Calculated properties

At the DFT (LDA) level, 87R-carborundum (uniaxial strain ∥ [1-100]: -0.75%) shows a calculated E$_{g}$^dir of 3.109 eV. Measurements on unstrained SiC (3C, F-43m) find a smallest direct gap of 6.0 eV (298 K).
According to DFT-r2SCAN, Ca5S4Se [C2/m] has a calculated E$_{g}$^dir of 3.137 eV.
At the DFT-HSE06 level, ytterbium oxide selenide (Yb$_{2}$O$_{2}$Se) [P-3m1, No. 164] (under 3 GPa) (remark: 4f levels left out) shows a calculated E$_{g}$^dir of 3.185 eV, a direction-averaged hole mass m$_{h}$ (harmonic mean) of 0.546 m0, a Voigt–Reuss–Hill shear modulus of 79.59 GPa, a Young's modulus (Voigt–Reuss–Hill average) of 201.3 GPa, a second-order elastic constant C$_{11}$ of 237.8 GPa and a second-order elastic constant C$_{12}$ of 103.0 GPa.
According to DFT-HSE06, MgHg$_{3}$STe$_{3}$ [Amm2, No. 38] has a calculated E$_{g}$^dir of 0.349 eV.
According to DFT (LDA), C$_{2}$N$_{2}$Se [Cmce, No. 64] has a calculated E$_{g}$^dir of 3.030 eV.
At the DFT-HSE06 level, Cs$_{4}$Mg$_{2}$Cd$_{2}$Sb$_{3}$As [Fmm2, No. 42] shows a calculated E$_{g}$^dir of 0.928 eV.
According to HSE06+D3, C$_{24}$H$_{18}$N$_{6}$ [P-1, No. 2] (under 1 GPa) has a calculated E$_{g}$^dir of 0.613 eV.
According to r²SCAN+D3(BJ)-ATM, C24H16S2 [P21/c] has a calculated E$_{g}$^dir of 2.024 eV.
According to evGW0@r²SCAN, Fe$_{3}$AlInSi$_{3}$ [P-1, No. 2] (biaxial ε$_{∥}$ = -2%, (001) plane) (remark: doubtful) has a calculated E$_{g}$^dir of 0.815 eV.
According to HISS, GaAl$_{3}$P$_{2}$As$_{2}$ [Amm2, No. 38] (biaxial ε$_{∥}$ = -0.8%, (010) plane) has a calculated E$_{g}$^dir of 2.351 eV.
According to DFT-PBEsol, hexagonal zinc telluride [P6$_{3}$mc, No. 186] (biaxial ε$_{∥}$ = -0.8%, (10-10) plane) has a calculated E$_{g}$^dir of 1.298 eV. Measurements on ZnTe (P63mc) find a band gap of 2.3 eV (nanostructure, micro-photoluminescence of single nanowires at room temperature).
At the B3PW91 level, BiAsTe [Pnma] shows a calculated E$_{g}$^dir of 1.024 eV.
According to HSE06@PBE, Sr$_{3}$As$_{2}$O$_{8}$ [R-3m, No. 166] has a calculated E$_{g}$^dir of 6.101 eV.
According to DFT-HSE06, RbHg$_{2}$ScTe$_{4}$ [I222, No. 23] has a calculated E$_{g}$^dir of 2.371 eV and a direction-averaged hole mass m$_{h}$ (harmonic mean) of 1.357 m0.
At the DFT-PBEsol level, Ac2HfN2Se2 [I4/mmm] shows a calculated E$_{g}$^dir of 0.951 eV.
According to DFT-HSE06, Mg$_{2}$SnSiAs$_{4}$ [I-4, No. 82] (biaxial ε$_{∥}$ = +2%, (100) plane) has a calculated E$_{g}$^dir of 1.723 eV, a median ħω of optical transitions of 4.669 eV, a total energy per atom referenced to zero strain of 5.061 meV atom⁻¹ and an average in-plane stress (σ$_{xx}$ + σ$_{yy}$)/2 (tensile > 0) of 1.577 GPa.
At the DD-RSH-CAM level, C$_{34}$H$_{26}$ [P-1, No. 2] (under 1 GPa) shows a calculated E$_{g}$^dir of 3.314 eV.
According to DFT (LDA), C$_{4}$S$_{6}$ [P2$_{1}$/c, No. 14] (biaxial ε$_{∥}$ = -1%, (010) plane) has a calculated E$_{g}$^dir of 1.663 eV.
According to r²SCAN+D3(BJ), Ga$_{3}$AlPAs$_{3}$ [P3m1, No. 156] (biaxial ε$_{∥}$ = -1%, (10-10) plane) has a calculated E$_{g}$^dir of 1.235 eV.
At the RS-DDH level, RbPH [P1, No. 1] (same cell size and shape as CsPH) shows a calculated E$_{g}$^dir of 3.815 eV.
At the DFT-PBEsol level, MgZn$_{3}$S$_{2}$Te$_{2}$ [R3m, No. 160] (same cell size and shape as CdZn$_{3}$S$_{2}$Te$_{2}$) shows a calculated E$_{g}$^dir of 0.351 eV.
At the HSE06+D3(BJ) level, HfSnS4 [P-3m1] shows a calculated E$_{g}$^dir of 2.516 eV.
At the DFT-PBEsol level, Zn$_{2}$HgS$_{2}$Te [Cm, No. 8] shows a calculated E$_{g}$^dir of 0.408 eV.
At the DD-RSH-CAM level, Ga$_{2}$Al$_{4}$P$_{5}$As [P3m1, No. 156] shows a calculated E$_{g}$^dir of 2.648 eV and a median ħω of optical transitions of 5.615 eV.
According to RS-DDH, Mg$_{2}$PbCl$_{6}$ [P-31m, No. 162] (biaxial ε$_{∥}$ = +1.5%, (0001) plane) has a calculated E$_{g}$^dir of 6.219 eV.
At the revPBE0 level, perfluoronaphthalene (C$_{10}$F$_{8}$) (under 0.5 GPa) shows a calculated E$_{g}$^dir of 4.745 eV.
At the PBE0 level, Si$_{3}$As$_{4}$ [P-43m, No. 215] (uniaxial strain ∥ [111]: -3%) shows a calculated E$_{g}$^dir of 1.454 eV.
At the DFT-PBEsol level, scheelite-type yttrium vanadate (biaxial ε$_{∥}$ = -2.4%, (100) plane) shows a calculated E$_{g}$^dir of 2.622 eV. In the lab, unstrained YVO4 (I41/amd) shows a band gap of 3.5 eV.
At the DFT-HSE06 level, Na$_{2}$SrBe$_{2}$F$_{8}$ [R-3m, No. 166] (sheared by +1.2% between the [11-20] and [1-100] axes) shows a calculated E$_{g}$^dir of 9.532 eV, a total energy per atom referenced to zero strain of -4.180 meV atom⁻¹ and a τ of 0.174 GPa.
At the DFT (LDA) level, indium monobromide (InBr) [Cmcm, No. 63] (-4.5% biaxial strain in (010), no Poisson relaxation) (remark: doubtful: the gap is so narrow that the bands may be crossed or inverted) shows a calculated E$_{g}$^dir of 0.698 eV. In experiments on unstrained InBr (Cmcm), the smallest direct gap is 2.33 eV (2 K, polarised reflection).
According to DFT-r2SCAN, CuGaSi$_{2}$O$_{6}$ [R3, No. 146] (under 20 GPa) has a calculated E$_{g}$^dir of 1.754 eV.
At the evGW0@r²SCAN level, BaPbTi$_{2}$O$_{6}$ [Pmm2, No. 25] shows a calculated E$_{g}$^dir of 4.524 eV.